DFT results

SevenNet-l3i5 (machine-learned potential) run on HfTa2C3 (C2/m) finished: volume = 12 Å³ per atom
r2SCAN run on W₃Mo₅ (No. 5), biaxially strained by +2.4% in the (001) plane finished: volume = 16 Å³ per atom
PET-OMAD-S (machine-learned potential) run on NbW₂Si₆ (No. 21), under uniaxial strain of +2% in the [100] direction finished: volume = 14 Å³ per atom
rSCAN run on ZrTi (Pm-3m) finished: volume = 20 Å³ per atom
LDA run on Sn₃Bi₂ (No. 224) finished: volume = 36 Å³ per atom
PET-OMAD-S (machine-learned potential) run on Ba₂TiSnO₆ (No. 123), biaxially strained by +1.5% in the (110) plane finished: volume = 14 Å³ per atom
PBEsol run on cubic LiWO₃ (No. 221) finished: volume = 12 Å³ per atom
PBEsol run on wurtzite MgTe, biaxially strained by +1% in the (0001) plane finished: volume = 34 Å³ per atom; vs experiment: unstrained MgTe (P63mc): volume 32.42 Å³/atom (diffraction)